First-principles data

At the r2SCAN0 level, NaYTe4O10 (space group P42/nbc, no. 133) shows a V/N of 16.6 Å^3/atom. Experimentally, it has a volume of 16.82 Å³/atom (298 K, diffraction).
At the PBE+D3 level, B11 TiAu shows a V/N of 16.4 Å^3/atom. Measurements on TiAu (Pm-3m) find a volume of 17.23 Å³/atom (diffraction).
According to B3LYP, Li2SO4·H2O (space group P21, no. 4) has a V/N of 10.6 Å^3/atom. In experiments on it, the volume is 10.33 Å³/atom (diffraction).
At the revPBE+D3 level, Ba2V4Te3O18 (space group C2/c, no. 15) shows a V/N of 15.1 Å^3/atom. Experiment gives Ba2V4Te3O18 (C2/c) a volume of 15.09 Å³/atom (293 K, diffraction).
At the LAK level, ZnAs (space group Pbca) shows a V/N of 20.6 Å^3/atom. Measurements on it find a volume of 19.46 Å³/atom (100 K, diffraction).
According to BEEF-vdW, L12 FeNi3 has a V/N of 11.4 Å^3/atom. In experiments on it, the volume is 11.14 Å³/atom (diffraction).
At the revPBE+D3 level, MnSiO3 (space group P21/c) (remark: D3 may have made this false) shows a V/N of 11.2 Å^3/atom. Measurements on it find a volume of 11.39 Å³/atom (diffraction).
At the rev-vdW-DF2 level, CdSb (space group Pbca) shows a V/N of 29.4 Å^3/atom. Experimentally, it has a volume of 28.46 Å³/atom (diffraction).
According to r2SCAN meta-GGA, diamond-cubic Ge (space group Fd-3m) has a V/N of 22.9 Å^3/atom. As measured, it has a volume of 22.64 Å³/atom (298 K, diffraction).
According to HSEsol, monoclinic Cu2GeS3 (space group Cc, no. 9) has a V/N of 18.0 Å^3/atom.
According to DFT (PBEsol), nichromite (NiCr2O4) has a V/N of 9.8 Å^3/atom. In the lab, NiCr2O4 (Fd-3m) shows a volume of 10.24 Å³/atom (302 K, diffraction).
According to optB86b-vdW, full-Heusler Co2TiGa has a V/N of 12.1 Å^3/atom. In experiments on it, the volume is 12.47 Å³/atom (diffraction).
According to revTPSS, β-PbF2 has a V/N of 17.4 Å^3/atom. Experimentally, it has a volume of 17.46 Å³/atom (diffraction).
According to vdW-DF-cx, MAX-phase Cr2AlC has a V/N of 10.9 Å^3/atom.
At the PET-OMATPES (a learned potential that was trained on r2SCAN), at its own relaxed structure and not DFT's level, C15 Laves phase CeIr2 shows a V/N of 18.2 Å^3/atom.
At the RPBE level, CsErZnSe3 (space group Cmcm, no. 63) shows a V/N of 32.8 Å^3/atom. In experiments on CsErZnSe3 (Cmcm), the volume is 29.45 Å³/atom (153 K, diffraction).
At the RPBE level, BaSi2O5 (space group Pnma, no. 62) shows a V/N of 16.3 Å^3/atom. As measured, it has a volume of 15.05 Å³/atom (diffraction).
At the r2SCAN0 level, antifluorite Rb2O (space group Fm-3m, no. 225) shows a V/N of 25.0 Å^3/atom. Measurements on Rb2O (Fm-3m) find a volume of 25.52 Å³/atom (diffraction).
According to RPBE, Ca2AlTaO6 (space group P21/c) has a V/N of 11.7 Å^3/atom.
According to revPBE+D3, B20 MnSi has a V/N of 11.0 Å^3/atom. In experiments on it, the volume is 11.84 Å³/atom (diffraction).
At the B3LYP level, KEuPSe4 (space group P21/m) shows a V/N of 33.2 Å^3/atom. As measured, KEuPSe4 (P21/m) has a volume of 29.30 Å³/atom (173 K, diffraction).
According to r2SCAN+rVV10, Ba4Cu3Ge20 (space group Pm-3n) has a V/N of 22.3 Å^3/atom. When Ba4Cu3Ge20 (Pm-3n) is measured, the volume is 22.53 Å³/atom (diffraction).
At the r2SCAN+D4 level, calcite-type FeBO3 (space group R-3c, no. 167) shows a V/N of 8.9 Å^3/atom. In experiments on it, the volume is 8.95 Å³/atom (diffraction).
According to DFT (PBE), alpha-BeCl2 (space group Ibam) has a V/N of 29.8 Å^3/atom. When it is measured, the volume is 22.58 Å³/atom (diffraction).